Calculations on TiSnSe4 (P21/m, No. 11) with PBE+D3(BJ) yield a computed bandgap energy of 0.00 eV. With r2SCAN meta-GGA, we obtain for HgGeSe2 (100) (Pmn21, No. 31) (d_slab = 7.8 Å) (remark: doubtful) a computed bandgap energy of 0.63 eV. Experimentally, Ga4As3P (alloy, F-43m) has a band gap of 1.72 eV (film, photoluminescence). Calculations on Ga4As3P (P-43m) with HSE06@PBE yield a computed bandgap energy of 1.21 eV. With WC, we obtain for a nanosheet of Sb2Se2Te (R-3m, No. 166) (3-layer-thick film) a computed bandgap energy of 0.29 eV. As measured, bulk SrSiN2 (P21/c) has an optical gap of 4.2 eV (roughly, at an unstated temperature). Calculations on SrSiN2 (010) (P21/c, No. 14) (d_slab = 10.9 Å) with HSE06@PBE yield a computed bandgap energy of 3.19 eV. With HSE06@PBE, we obtain for a sheet of 3R-MoS2 (R3m) (3 layers) a computed bandgap energy of 1.51 eV. With DFT (PBE), we obtain for the (001) surface of tantalum(V) nitride (Ta3N5) (Cmcm, No. 63) (d_slab = 15.5 Å) a computed bandgap energy of 1.23 eV. Calculations on TaNbMo2As8 (P1, No. 1) with optB88-vdW yield a computed bandgap energy of 0.00 eV. Calculations on Al2B3P5 (010) (Cm, No. 8) (d_slab = 6.8 Å) with WC yield a computed bandgap energy of 0.69 eV. Experimentally, bulk CaPd2As2 (I4/mmm) has a band gap of 0 eV (a metal, no gap). Calculations on CaPd2As2 (100) (I4/mmm, No. 139) (d_slab = 8.6 Å) with DFT-LDA yield a computed bandgap energy of 0.00 eV. When WS2 (P63/mmc) is measured, the band gap is 1.35 eV (2H, single crystal, 300 K, indirect, optical absorption). With HSE03, we obtain for tungsten disulphide (WS2) (P63/mmc, No. 194) a computed bandgap energy of 1.27 eV. Calculations on potassium metasilicate (K2SiO3) (Cmcm, No. 63) with DFT (PBEsol) yield a computed bandgap energy of 4.26 eV. Experimentally, GeSe (Pnma) has a band gap of 1.26 eV (nanostructure, 4 layers, diffuse reflectance). With DFT-LDA, we obtain for a nanosheet of α-germanium monoselenide (4-layer-thick film) a computed bandgap energy of 0.43 eV. Experiment gives bulk PbS0.5Se0.5 (alloy, Fm-3m) a band gap of 0.33 eV (300 K). With HSE06@PBE, we obtain for Pb2SSe (100) (P4/nmm, No. 129) (d_slab = 4.3 Å) a computed bandgap energy of 2.24 eV. Calculations on WMo (100) (Cmmm, No. 65) (d_slab = 6.4 Å) with rev-vdW-DF2 yield a computed bandgap energy of 0.00 eV. With DFT-LDA, we obtain for In2GaAlN4 (P3m1) a computed bandgap energy of 0.54 eV. With DFT (PBEsol), we obtain for HfZrC2 (10-10) (R-3m, No. 166) (d_slab = 5.7 Å) a computed bandgap energy of 0.00 eV. Calculations on Ni3In2Sb2 (001) (C2/m, No. 12) (d_slab = 5.0 Å) with DFT-LDA yield a computed bandgap energy of 0.00 eV. Calculations on the (11-20) surface of AgCuCl2 (P3m1) (3.9 Å film) with HSE06 hybrid DFT yield a computed bandgap energy of 2.98 eV. In experiments on bulk BaZrS3 (perovskite, Pnma), the band gap is 1.73 eV (direct, UV-Vis and photoluminescence). Calculations on perovskite barium zirconium sulfide (100) (Pnma, No. 62) (d_slab = 14.2 Å) with DFT (PBEsol) yield a computed bandgap energy of 1.15 eV. Calculations on a sheet of NbSSe with HSE03 yield a computed bandgap energy of 0.00 eV. In the lab, bulk TiN (rock-salt (B1), Fm-3m) shows a band gap of 0 eV (a metal, no gap). Calculations on the (110) surface of titanium mononitride (TiN) (d_slab = 5.9 Å) with r2SCAN meta-GGA yield a computed bandgap energy of 0.00 eV. Calculations on ScInAl2N4 (Imma) with DFT (PBE) yield a computed bandgap energy of 1.88 eV. Measurements on bulk FeSi (B20 (ε), P213) find a band gap of 0.05 eV. Calculations on epsilon-iron monosilicide (001) (d_slab = 13.3 Å) with LAK (remark: doubtful) yield a computed bandgap energy of 0.00 eV. With PBEsol+D3(BJ), we obtain for CsK3I2Br2 (I4/mmm, No. 139) a computed bandgap energy of 3.81 eV. With HSE06 hybrid DFT, we obtain for LiFeN (P63mc, No. 186) a computed bandgap energy of 0.93 eV. Calculations on HfZrTi2O8 (P2, No. 3) with HSE06 hybrid DFT yield a computed bandgap energy of 4.42 eV. Measurements on InSe (P-6m2) find an optical gap of 1.9 eV (film, 2 layers, 300 K, photoluminescence). Calculations on a nanosheet of epsilon-indium monoselenide (1-layer) with DFT-LDA yield a computed bandgap energy of 1.52 eV. Calculations on a nanosheet of Cd2SbPO6 with HSE06 hybrid DFT yield a computed bandgap energy of 1.87 eV. With HSE06@PBE, we obtain for SnSi3O8 (P2, No. 3) a computed bandgap energy of 5.84 eV. When Bi2Se3 (tetradymite-type, 2 quintuple layers, R-3m) is measured, the optical gap is 0.8 eV (few layers, film, 2 layers, optical absorption). With GLLB-SC, we obtain for a nanosheet of rhombohedral bismuth triselenide (1-layer) a computed bandgap energy of 1.87 eV. Calculations on Ga3PAs2 (10-10) (P63mc, No. 186) (d_slab = 3.4 Å) with DFT (PBEsol) yield a computed bandgap energy of 1.78 eV.